Calculated properties

- TiScBr6 (space group R-3): PBEsol v$_{t}$ (polycrystal) 2.188 km/s, Debye temperature from elastic constants 239.6 K
- Ga3Al5N8 (space group P1), P1 order with 50% unlike pairs: PBE0@PBE calculated E$_{gap}$ 5.32 eV
- TaCr2AlC2 (space group P63/mmc): HSE06 v$_{t}$ (polycrystal) 4.021 km/s, Debye temperature from elastic constants 576.1 K
- Al4Si2SeS (space group I-42m): r²SCAN ΔE relative to the I-4 configuration 15.81 meV/atom
- monoclinic In$_{3}$PAsSb (space group Pm), [100] axis strained uniaxially by -2.4%: r²SCAN (remark: doubtful: the gap is so narrow that the bands may be crossed or inverted) calculated minimum direct band gap 0.051 eV
- rhombohedral InGaSSe (space group R3m), (0001) in-plane biaxial strain of +1.6%, no out-of-plane cell relaxation: GW (G0W0@r2SCAN) calculated minimum direct band gap 1.492 eV
- tetragonal Pb$_{2}$SnTi$_{3}$O$_{9}$ (space group P4/mmm), under 4 GPa: MACE-MPA-0 (machine-learned potential) average volume per atom 12.2 Å^3/atom
- Pb3ZnSTe3 (space group R3m), on the lattice of Cd3ZnSTe3: PBEsol (remark: doubtful: a control may not isolate what it is meant to, or may not be quite as described) hole conductivity effective mass (directional harmonic mean) 0.227 m_0, median energy of optical transitions 1.720 eV
- IrMn (space group P4/mmm), +0.5% biaxial strain in the (001) plane: HSE06 magnetic moment per atom 0.00 Bohr magnetons per atom
- cubic sodium tetraselenoantimonate (space group I-43m), under 1.5 GPa: PBEsol (remark: without LO-TO splitting) highest-frequency Γ mode without LO–TO splitting 252 cm-1
- orthorhombic TaNiGa (space group Cmcm), (010)-plane biaxial strain: -2%: MACE-MPA-0 (machine-learned potential) strain-induced change in total energy 6.554 meV/atom, half-trace of the in-plane stress tensor (compression negative) -3.790 GPa
- monoclinic VMo$_{2}$S$_{4}$ (space group C2/m), [001] axis strained uniaxially by -1.2%: PBEsol average volume per atom 15.3 Å^3/atom [expt.: unstrained VMo2S4 (C2/m): volume = 16.03 Å³/atom (diffraction)]